{"formula": "Pt3AgZn2", "sg": "P4/mmm, No. 123", "xc": "GAM", "mean atomic volume [Å^3/atom]": 16}
{"formula": "CH4N2Se", "sg": "Pmc2_1, No. 26", "case": "at p = 2 GPa", "xc": "rVV10", "mean atomic volume [Å^3/atom]": 10}
{"formula": "Co4NiCu3", "sg": "R-3m, No. 166", "case": "under biaxial strain of +1% in the (10-10) plane", "xc": "EAM (force field)", "mean atomic volume [Å^3/atom]": 11}
{"formula": "bismuth phosphate", "sg": "I4_1/a, No. 88", "xc": "r2SCAN", "mean atomic volume [Å^3/atom]": 12, "experiment": "BiPO4 (P21/m): volume = 13.44 Å³/atom (diffraction)"}
{"formula": "α-NbO2", "sg": "I41/a", "xc": "r2SCAN+D3(BJ)", "mean atomic volume [Å^3/atom]": 12, "experiment": "volume = 11.72 Å³/atom (diffraction)"}
{"formula": "In6WO12", "sg": "R-3, No. 148", "case": "+3.6% uniaxial strain parallel to [0001]", "xc": "PBEsol", "mean atomic volume [Å^3/atom]": 13, "experiment": "unstrained In6WO12 (R-3): volume = 12.19 Å³/atom (diffraction)"}
{"formula": "Lu4ZrSn3O14", "sg": "R-3m, No. 166", "xc": "HSE06", "mean atomic volume [Å^3/atom]": 13}
{"formula": "carbon dioxide", "sg": "R-3m, No. 166", "xc": "HSE06+D3", "remark": "doubtful: two programs disagree under rVV10", "mean atomic volume [Å^3/atom]": 15, "experiment": "CO2 (Pa-3): volume = 14.82 Å³/atom (150 K, diffraction)"}
{"formula": "cadmium aluminate", "sg": "Imma, No. 74", "xc": "r2SCAN+SOC", "mean atomic volume [Å^3/atom]": 11}
{"formula": "WB4", "sg": "Immm", "xc": "TM", "mean atomic volume [Å^3/atom]": 8, "experiment": "WB4 (P63/mmc): volume = 7.42 Å³/atom (diffraction)"}
{"formula": "Si5CSn4", "sg": "R3m, No. 160", "case": "under biaxial strain of +1% in the (11-20) plane", "xc": "GFN1-xTB (tight binding)", "mean atomic volume [Å^3/atom]": 23}
{"formula": "SrCaMgGa7", "sg": "P-4m2", "xc": "r2SCAN", "mean atomic volume [Å^3/atom]": 21}
{"formula": "In2AlP3", "sg": "C2/m, No. 12", "case": "under biaxial strain of +0.75% in the (001) plane", "xc": "r2SCAN", "mean atomic volume [Å^3/atom]": 20}
{"formula": "RhCu4Al7", "sg": "Cmm2, No. 35", "case": "at p = 16 GPa", "xc": "r2SCAN", "mean atomic volume [Å^3/atom]": 13}
{"formula": "Pb3ZrTiRuO9", "sg": "Amm2, No. 38", "case": "under biaxial strain of +2.4% in the (100) plane", "xc": "r2SCAN", "mean atomic volume [Å^3/atom]": 14}
{"formula": "Zr2OsCo", "sg": "R-3m, No. 166", "case": "under biaxial strain of -1.5% in the (110) plane", "xc": "SevenNet-0 (machine-learned potential)", "remark": "not the ground state", "mean atomic volume [Å^3/atom]": 17}
{"formula": "SiSn", "sg": "I-4", "xc": "PET-OMAD-S (machine-learned potential)", "mean atomic volume [Å^3/atom]": 27}
{"formula": "ordered GaTe0.5Se0.5", "sg": "Ima2, No. 46", "case": "under biaxial strain of +3% in the (001) plane", "xc": "HSE06", "mean atomic volume [Å^3/atom]": 27}
{"formula": "Fe8Rh3Mn2Ni3", "sg": "Amm2, No. 38", "xc": "MACE-MPA-0 (machine-learned potential)", "mean atomic volume [Å^3/atom]": 12}
{"formula": "Lu4FeZn3", "sg": "P4/mmm, No. 123", "xc": "GAM", "mean atomic volume [Å^3/atom]": 21}
{"formula": "Ca3Al3Sn2SbO14", "sg": "P321", "xc": "HSE06", "mean atomic volume [Å^3/atom]": 13}
{"formula": "ordered Zn0.875Hg0.125Se0.875Te0.125", "sg": "P3m1, No. 156", "case": "+2% uniaxial strain parallel to [0001]", "xc": "r2SCAN", "mean atomic volume [Å^3/atom]": 24}
{"formula": "C12H14MnN4O14", "sg": "P-1", "case": "at 0.5 GPa", "xc": "rVV10", "mean atomic volume [Å^3/atom]": 9, "experiment": "C12H14MnN4O14 (P-1) at ambient pressure: volume = 9.99 Å³/atom (297 K, diffraction)"}
{"formula": "Rh5CuAl6", "sg": "Cmmm, No. 65", "xc": "r2SCAN", "mean atomic volume [Å^3/atom]": 13}
{"formula": "Ir5Ni", "sg": "Amm2, No. 38", "case": "at p = 8 GPa", "xc": "r2SCAN", "mean atomic volume [Å^3/atom]": 14}
{"formula": "Mn3Fe2Co2", "sg": "R3m, No. 160", "xc": "r2SCAN", "mean atomic volume [Å^3/atom]": 10}
{"formula": "Mn2CuCoSe4", "sg": "P-42m, No. 111", "xc": "r2SCAN", "remark": "doubtful: it relaxed to a cell whose proportions differ from the given one's by over 8%", "mean atomic volume [Å^3/atom]": 24}
{"formula": "NaBCl4", "sg": "Cmcm, No. 63", "xc": "PBEsol", "mean atomic volume [Å^3/atom]": 24}
{"formula": "Sn2PtS3Se3", "sg": "P3m1", "case": "+0.8% biaxial strain in the (0001) plane", "xc": "r2SCAN+D3(BJ)", "mean atomic volume [Å^3/atom]": 23}
{"formula": "Cu3VSe2Te2", "sg": "I-4m2, No. 119", "xc": "MACE-MPA-0 (machine-learned potential)", "mean atomic volume [Å^3/atom]": 24}
{"formula": "Zr2CrHf2Mn", "sg": "Cmcm, No. 63", "xc": "PBEsol", "mean atomic volume [Å^3/atom]": 18}
{"formula": "NbCu2", "sg": "Immm, No. 71", "xc": "PBEsol", "mean atomic volume [Å^3/atom]": 13}